Calculated properties

Formula, Symmetry, System, Functional, Remark, Result, measured
monoclinic BiLaLi2SeS3, Pm, -, PBEsol, -, volume 22.2 Å³/atom, -
tetragonal Sn3MgSr, I-4m2, -, r2SCAN, -, enthalpy of formation -0.34 eV per atom, -
hexagonal YHBr2, P63/mmc, -, HSE06+D3(BJ), -, C13 9.25 GPa; C33 39.89 GPa; C44 9.72 GPa; Voigt-Reuss-Hill Poisson ratio ν_VRH 0.236, -
monoclinic AuAgNi8, P2/m, -, PBEsol, -, magnetic moment 0.48 μB per atom, -
orthorhombic CaLiN, Pnma, -, PBEsol, -, lowest Γ-point phonon frequency excluding acoustic modes (imaginary reported as negative) 128.7 cm^-1; average lattice thermal conductivity at 300 K 8.442 W/m-K; lattice thermal conductivity (κxx + κyy + κzz)/3 at 300 K with one isotope per element 8.570 W/m-K, -
rhombohedral AuCa2O2Br, R-3m, -, r2SCAN, without LO-TO splitting, top zone-centre optical mode 604 cm^-1, -
orthorhombic MoWTa2P4, Pmm2, -, MACE-MPA-0 (machine-learned potential), -, lowest Γ-point phonon frequency excluding acoustic modes (imaginary reported as negative) 74.78 cm^-1, -
Sr3InO, Pm-3m, -1% biaxial strain in the (001) plane, revTPSS, -, theoretical band gap Eg 0.00 eV, -
monoclinic Ag2Tl2Rb3CsTe4, Pm, with the lattice vectors of CsRb3Tl2In2Te4, r2SCAN, -, theoretical lowest direct bandgap 1.439 eV, -
RuGa2, I4/mmm, -, PET-OMAD-S (machine-learned potential), without LO-TO splitting, top zone-centre optical mode 239 cm^-1, -
cubic Pb3SnIr2, Pn-3m, -, HSE06, -, Voigt–Reuss–Hill shear modulus 29.13 GPa; Hill Young's modulus EH 80.09 GPa; highest Gamma-point phonon wavenumber of the calculated cell 138.6 cm^-1; mixing energy relative to IrSn2 and IrPb2 in the Fm-3m structure 25.95 meV/atom; Voigt-Reuss-Hill Poisson ratio ν_VRH 0.375; aggregate compressional wave velocity VP 3.302 km s⁻¹, -
tetragonal MnNaSe2, I-4m2, -, r2SCAN, -, ρ_calc 4.125 g cm⁻³; ⟨dNN⟩ 2.633 angstrom; unit cell dimension a 3.771 angstrom; c-axis length 13.35 angstrom; mean distance between the sodium site and the 8 closest atoms 3.211 angstrom, -
LaPd2B2C, I4/mmm, -, vdW-DF-cx, -, density of states N(E) averaged over approximately EF ± 0.2 eV 0.356 states/eV per atom, -
hexagonal MoN, P63/mmc, biaxially strained by +1.2% in the (10-10) plane, HSE06, -, density of states N(E) averaged over approximately EF ± 0.2 eV 0.284 states/eV per atom; E_strained − E_unstrained 7.445 meV/atom; mean biaxial stress (tension positive) 9.989 GPa, -
WC-type ZrTe, -, "ε_[11-20] = -1.5%, uniaxial", PBEsol, -, theoretical band gap Eg 0.00 eV, -
rhombohedral ZrSi5N8, R-3m, with the lattice vectors of ZrGe5N8, DD-RSH-CAM, -, theoretical band gap Eg 2.52 eV, -
monoclinic SnGe2Te6, C2/c, -, AM05, -, theoretical lowest direct bandgap 0.677 eV, -
tetragonal Cu2ZrHf, P4mm, -, PBEsol, -, density of states N(E) averaged over approximately EF ± 0.2 eV 0.563 states/eV per atom; Fermi-surface average of vF 4.769 10⁵ m/s; Voigt–Reuss–Hill shear modulus 57.00 GPa; Hill Young's modulus EH 149.7 GPa; C11 187.2 GPa; C12 92.83 GPa, -
tetragonal Ga4AsPSb2, I-4, "ε_[100] = +1.5%, uniaxial", PET-OMAD-S (machine-learned potential), -, "E_strained − E_unstrained 1.112 meV/atom; uniaxial stress (+ tensile, − compressive) 0.985 GPa", -
Al3GaN3P, Cm, -, r²SCAN+D3(BJ)-ATM, -, CBM effective mass 0.28 mₑ, -
cubic SrBa2SO6, Fm-3m, -, optB88-vdW, -, volume 14.0 Å³/atom, -
pyrargyrite (Ag3SbS3), R3c, -, r2SCAN, -, volume 22.8 Å³/atom, volume 21.94 Å³/atom (diffraction)
orthorhombic RuW2MoCN, Imm2, -, optB88-vdW, -, density of states N(E) averaged over approximately EF ± 0.4 eV 0.597 states/eV per atom, -
monoclinic SiAs, C2/m, at a pressure of 6 GPa, SCAN+rVV10, -, volume 19.7 Å³/atom, -
tetragonal V2LaSi2C, P4/mmm, -, LDA, -, enthalpy of formation -0.65 eV per atom, -
rhombohedral Sn2Pb2SeTe3, R3m, biaxially strained by -1% in the (0001) plane, PBEsol, -, lowest Γ-point phonon frequency excluding acoustic modes (imaginary reported as negative) 41.45 cm^-1, -
tetragonal Sn2Rh, I4/mcm, biaxially strained by +2% in the (001) plane, HISS, -, volume 19.6 Å³/atom, unstrained Sn2Rh (I4/mcm): volume 19.25 Å³/atom (diffraction)
Mg3Zn2O5, I4/mmm, at 3 GPa, PBEsol, without LO-TO splitting, top zone-centre optical mode 619 cm^-1, -
rhombohedral RhK2CsCl6, R-3, at a pressure of 6 GPa, PBEsol, without LO-TO splitting, top zone-centre optical mode 336 cm^-1, -
Mo3Ru2Cu3, Amm2, -, PBEsol, without LO-TO splitting, top zone-centre optical mode 258 cm^-1, -
hexagonal Ga5PdSc3, P-62m, -, PET-OMat-S (machine-learned potential), -, Voigt–Reuss–Hill shear modulus 59.68 GPa; Hill Young's modulus EH 147.1 GPa; C11 160.6 GPa; C12 55.75 GPa; C13 58.15 GPa; C33 159.8 GPa, -
cubic InPdRuCd, F-43m, -, HSE06, -, C44 91.98 GPa; Voigt-Reuss-Hill Poisson ratio ν_VRH 0.308; aggregate compressional wave velocity VP 4.713 km s⁻¹; polycrystalline shear wave velocity 2.483 km s⁻¹; Debye temperature (elastic) 324.0 K, -